{"compound": "lanthanum oxyiodide", "space_group": "No. 129", "method": "r2SCAN+D3(BJ)", "calculated band gap Eg [eV]": 3.8, "lab value": "optical gap 4.82 eV (powder, diffuse reflectance edge)"}
{"compound": "GaAs", "system": "(110) film, about 8 Å thick", "method": "r2SCAN meta-GGA", "calculated minimum direct band gap [eV]": 1.682}
{"compound": "CoPtPd4Ni2", "space_group": "No. 160", "method": "WC", "mean density of states in a window of roughly ±0.4 eV centred on EF [states/eV per atom]": 1.359, "near-EF spin polarization [%]": -47.19, "largest atomic spin magnetic moment [μB]": 1.963}
{"compound": "Bi3Se4", "system": "S_Se (3-fold site) in a sheet, 1 of 16 replaced", "method": "DFT-LDA", "mean density of states in a window of roughly ±0.4 eV centred on EF [states/eV per atom]": 0.316}
{"compound": "vacancy-ordered double perovskite cesium hexachlorostannate", "system": "(111) slab, film thickness 12.4 Å", "method": "HSE06@PBE", "electron affinity (EA) [eV]": 3.8}
{"compound": "ScTaO4", "space_group": "Cmc21", "method": "DFT (PBE)", "remark": "doubtful", "harmonic average of the effective mass of holes over crystal directions [mₑ]": 1.471}
{"compound": "zinc-blende GaSb", "space_group": "F-43m", "system": "(110) surface, 6.4 Å film", "method": "DFT-LDA", "E_vac − EF [eV]": 4.8, "lab value": "work function 4.76 eV (single crystal, (110) face, p-type)"}
{"compound": "HfZr3CN3", "space_group": "No. 47", "system": "W_Hf, 1 of 4 replaced", "method": "r2SCAN meta-GGA", "lattice parameter along the a axis [Å]": 3.244, "lattice constant b [Å]": 4.585, "c-axis lattice parameter [Å]": 6.503, "average bond length at the dopant site (6 nearest neighbors) [Å]": 2.306, "ΔV_atom/V_atom [%]": -0.985}
{"compound": "Hf3Ti2CN4", "space_group": "No. 160", "method": "DFT (PBEsol)", "remark": "doubtful: it includes the strain energy of another functional's geometry", "ΔHf [eV per atom]": -1.9}
{"compound": "Cd2HgZn2S5", "space_group": "No. 160", "system": "(11-20) slab, film thickness 8.0 Å", "method": "DFT-LDA", "calculated minimum direct band gap [eV]": 1.572}
{"compound": "NiIn2", "space_group": "No. 140", "system": "Co_Ni, 1 of 8 replaced", "method": "DFT (PBEsol)", "substitutional energy [eV]": 0.4}
{"compound": "TaAg3", "space_group": "Pm-3m", "system": "(111) surface, 9.6 Å film", "method": "DFT (PBE)", "surface energy σ [J m⁻²]": 0.9}
{"compound": "indium monoselenide", "space_group": "No. 160", "system": "nanosheet, 1-layer slab", "method": "PBEsol+D3(BJ)", "calculated minimum direct band gap [eV]": 1.779, "lab value": "bulk InSe (rhombohedral, R3m): smallest direct gap 1.35 eV"}
{"compound": "Y2GaAlN4", "space_group": "No. 8", "system": "(010) slab, film thickness 7.0 Å", "method": "DFT (PBEsol)", "electron affinity (EA) [eV]": 2.1}
{"compound": "CoCrS2Br2", "space_group": "No. 25", "method": "rev-vdW-DF2", "remark": "doubtful", "mean density of states in a window of roughly ±0.2 eV centred on EF [states/eV per atom]": 0.204, "near-EF spin polarization [%]": 36.02}
{"compound": "4H-Ge", "space_group": "P63/mmc", "system": "(0001) surface, 13.1 Å film, hydrogen-capped", "method": "DFT (PBEsol)", "E_vac − E_VBM [eV]": 4.3}
{"compound": "α-LiAlO2", "space_group": "R-3m", "method": "HSE06 hybrid DFT", "calculated largest gap near EF [eV]": 8.345, "calculated energy separation between the highest filled and lowest empty states [eV]": 8.345}
{"compound": "iron monoaluminide", "space_group": "No. 221", "system": "(110) slab, film thickness 6.1 Å", "method": "DFT (PBEsol)", "mean density of states in a window of roughly ±0.2 eV centred on EF [states/eV per atom]": 1.281, "near-EF spin polarization [%]": -70.23, "largest atomic spin magnetic moment [μB]": 2.008}
{"compound": "InGaAsSb", "space_group": "No. 160", "method": "DFT (PBE)", "cell volume per atom [Å^3/atom]": 30}
{"compound": "ZnGeCl6", "space_group": "No. 5", "system": "nanosheet, 1-layer slab", "method": "MACE-MPA-0 (machine-learned potential)", "remark": "doubtful: it includes the strain energy of another functional's geometry", "ΔHf [eV per atom]": -1.0}
{"compound": "In2Al2Se3Te3", "system": "neutral Te-on-Se antisite (next to 1 Al and 2 In) in a sheet, 20-atom cell, from the pure elements", "method": "DFT (PBEsol)", "remark": "doubtful: it includes the strain energy of another functional's geometry", "ΔEf [eV]": 0.6}
{"compound": "Ga2NAs", "space_group": "No. 160", "method": "DFT (PBE)", "mean density of states in a window of roughly ±0.4 eV centred on EF [states/eV per atom]": 0.148}
{"compound": "Bi4Sb2Te6S3", "system": "nanosheet", "method": "vdW-DF-C09", "E_vac − E_VBM [eV]": 5.4}
{"compound": "potassium lutetium tetrafluoride", "space_group": "No. 166", "system": "K_Lu⁰, supercell of 24 atoms", "method": "DFT (PBEsol)", "total spin magnetic moment of the cell [μB]": 2, "largest atomic spin magnetic moment [μB]": 0.291}
{"compound": "delafossite silver gallium oxide", "space_group": "No. 166", "method": "SevenNet-0 (machine-learned potential)", "cell volume per atom [Å^3/atom]": 13, "lab value": "AgGaO2 (Pna21): volume 13.59 Å³/atom (293 K, diffraction)"}
{"compound": "CdCoCl4", "space_group": "No. 12", "system": "nanosheet, 2-layer", "method": "rev-vdW-DF2", "largest atomic spin magnetic moment [μB]": 2.497}
{"compound": "TiWTaC3", "space_group": "No. 44", "system": "V_W⁰, supercell of 30 atoms", "method": "DFT (PBEsol)", "mean density of states in a window of roughly ±0.4 eV centred on EF [states/eV per atom]": 0.284}
{"compound": "D019 MgCd3", "system": "(0001) slab, film thickness 7.6 Å", "method": "DFT (PBE)", "mean nearest-neighbour distance [Å]": 3.146, "z_max − z_min of the slab's atomic positions [Å]": 5.318, "min. internuclear distance [Å]": 3.142}
{"compound": "RuIr", "space_group": "P-6m2", "system": "(11-20) surface, 4.1 Å film", "method": "DFT (PBEsol)", "surface energy σ [J m⁻²]": 3.6}
{"compound": "Hf3As2S3", "space_group": "No. 189", "system": "(10-10) slab, film thickness 18.6 Å", "method": "DFT (PBE)", "mean density of states in a window of roughly ±0.2 eV centred on EF [states/eV per atom]": 0.141}
{"compound": "InGaSb2", "space_group": "No. 156", "system": "(11-20) slab, film thickness 9.1 Å", "method": "DFT (PBE)", "mean nearest-neighbour distance [Å]": 2.724, "z_max − z_min of the slab's atomic positions [Å]": 7.627, "min. internuclear distance [Å]": 2.655}
{"compound": "rhombohedral bismuth", "space_group": "No. 166", "system": "Sb_Bi, x_Sb = 12.5%", "method": "WC", "remark": "doubtful", "mean density of states in a window of roughly ±0.4 eV centred on EF [states/eV per atom]": 0.216}